According to LDA, SnSiO4 in Cmmm, #65 has a calculated minimum direct energy gap of 2.359 eV. According to PBEsol, TaVSe5 in C2/m has a ΔHf of -0.18 eV/atom. At the PBEsol level, In2NSb in R3m (-1.5% uniaxial strain along [11-20]) shows a volume of 23.4 Å³ per atom. According to GFN1-xTB (tight binding), Si2CGe in R3m, #160 (uniaxially strained by +1.5% along [0001]) has a calculated electronic band gap of 0.00 eV. According to PBEsol, HfW2TiSi8 in Amm2, #38 (using the HfZr2TiSi8 cell parameters) has an electronic DOS in a window of about ±0.4 eV centered on the Fermi energy of 0.514 states/eV per atom. According to PBE, B2 common salt in Pm-3m, #221 has a ΔHf of -1.68 eV/atom. As measured, NaCl (phase not stated) has a formation enthalpy of -411.15 kJ/mol (from reaction enthalpies via Hess's law). At the PBE level, TaNb5N6 in Cm (-1.5% biaxial strain in the (001) plane) shows an a of 12.10 Å, a unit-cell edge length b of 2.936 Å, a c-axis length of 7.646 Å, a mass density of 9.609 g/cm³, an average distance from each atom to its closest neighbor of 2.182 Å and a d_min(Ta–first shell) of 2.170 Å. According to vdW-DF-cx, ScAl3O6 in Cm, #8 ((100) biaxial strain, ε = +1.2%) has a hole eff. mass (directional harmonic avg.) of 3.616 m0. According to LDA, Bi7As3 in Cm, #8 has a polycrystalline shear modulus in the Voigt-Reuss-Hill approximation of 19.37 GPa and a polycrystalline Young's modulus (Hill) of 50.55 GPa. At the PBE level, CdZn3Te4 in P3m1, #156 (uniaxially strained by +1.5% along [0001]) shows a mean transverse normal strain of -0.344 %. According to PBE, In2GaAlSbAs3 in Cm (-3% uniaxial strain along [100]) (remark: doubtful: the gap is so narrow that the bands may be crossed or inverted) has a calculated minimum direct energy gap of 0.017 eV. According to r2SCAN, SiSe2 (silicon(IV) selenide) in P3221, #154 has a volume of 25.7 Å³ per atom. In the lab, SiSe2 (Ibam) shows a volume of 28.25 Å³/atom (diffraction). At the RPBE level, VW2 in Fmmm, #69 ((001) biaxial strain, ε = +0.8%) shows an electronic DOS in a window of about ±0.2 eV centered on the Fermi energy of 0.596 states/eV per atom, a mean magnitude of the group velocity on the Fermi surface of 5.735 10⁵ m/s, an energy difference ΔE with respect to the unstrained lattice of 2.455 meV atom⁻¹ and a half-trace of the in-plane stress tensor (compression negative) of 3.265 GPa. According to PBEsol, Al2Nb in Fddd, #70 has a volume of 16.8 Å³ per atom. At the BLYP level, Co2Ni3Si10 in I4/mmm, #139 shows an electronic DOS in a window of about ±0.4 eV centered on the Fermi energy of 0.230 states/eV per atom. According to LDA, In2GaP3 in Cm, #8 ((001) biaxial strain, ε = -0.5%) has a calculated minimum direct energy gap of 0.745 eV. At the r2SCAN level, MnSnTa2O8 in C2/m, #12 ((100) biaxial strain, ε = +2.4%) shows a maximum spin magnetic moment on a single atom of 4.428 μB. At the SevenNet-0 (machine-learned potential) level, Ta3VC4 in C2/m, #12 (ordered variant in R-3m) shows an energy relative to the P21/m ordering of -6.881 meV atom⁻¹. According to PBEsol, Ta3CN2 in Amm2, #38 has an a of 2.912 Å, a unit-cell edge length b of 9.153 Å, a c-axis length of 5.170 Å, a mass density of 14.05 g/cm³, an average distance from each atom to its closest neighbor of 2.087 Å and a d_min(Ta–first shell) of 2.037 Å. At the PBEsol level, GeSi3O8 in C2 (+0.5% biaxial strain in the (001) plane) shows a calculated minimum direct energy gap of 4.630 eV. At the PBEsol level, Lu2InGaSe6 in P-6m2 (at 3 GPa) shows an a of 4.282 Å, a c-axis length of 15.88 Å, a mass density of 6.638 g/cm³, an average distance from each atom to its closest neighbor of 2.603 Å, a d_min(In–first shell) of 2.472 Å and a d_max from In to its first coordination shell of 2.740 Å. At the PBEsol level, CdGa2GeN4 in I-4, #82 ((001) biaxial strain, ε = +0.75%) shows a hole eff. mass (directional harmonic avg.) of 0.294 m0, an energy difference ΔE with respect to the unstrained lattice of 0.898 meV atom⁻¹ and a half-trace of the in-plane stress tensor (compression negative) of 1.641 GPa. According to GFN1-xTB (tight binding), AlGa5As6 in P31m, #157 has a volume of 23.6 Å³ per atom. According to r2SCAN, Mg4CBr4 in I4/mmm, #139 (external pressure of 3 GPa) has an electron effective mass m* of 0.18 m0. At the PBE+D3(BJ) level, MoWS4 in C2/m, #12 ((100) biaxial strain, ε = +1%) shows an a of 24.74 Å, a unit-cell edge length b of 3.183 Å, a c-axis length of 5.514 Å, a mass density of 6.403 g/cm³, an average distance from each atom to its closest neighbor of 2.408 Å and a d_min(S–first shell) of 2.405 Å. At the RPBE level, IrAl2 in P4/mmm, #123 (remark: without LO-TO splitting) shows an ω_max(Γ) of 360 1/cm. At the LDA (VWN) level, MnCoNi2 in Pmmm, #47 shows an electronic DOS in a window of about ±0.4 eV centered on the Fermi energy of 1.375 states/eV per atom and a maximum spin magnetic moment on a single atom of 2.597 μB. According to PBE, β-salt of tartar has an a of 5.693 Å, a unit-cell edge length b of 10.12 Å, a c-axis length of 6.986 Å, a mass density of 2.312 g/cm³, an average distance from each atom to its closest neighbor of 1.796 Å and an interaxial angle β in the conventional cell of 99.42 °. Experimentally, K2CO3 (P21/c) has a density of 2.4 g/cm³. At the PET-OMAD-S (machine-learned potential) level, LiAs in P4/mmm shows a volume of 15.7 Å³ per atom. In the lab, LiAs (P21/c) shows a volume of 18.01 Å³/atom (diffraction). According to GFN1-xTB (tight binding), 3C-metallic silver has a B0 of 113 GPa. As measured, it has a bulk modulus of 100.7 GPa (298 K, isothermal). At the PET-OMAD-S (machine-learned potential) level, Nb2Mo2Se7Te in Pm (remark: doubtful: it includes the strain energy of another functional's geometry) shows a ΔHf of -0.73 eV/atom. At the RPBE level, CuNi3In2 in P-6m2 shows a ΔHf of -0.05 eV/atom.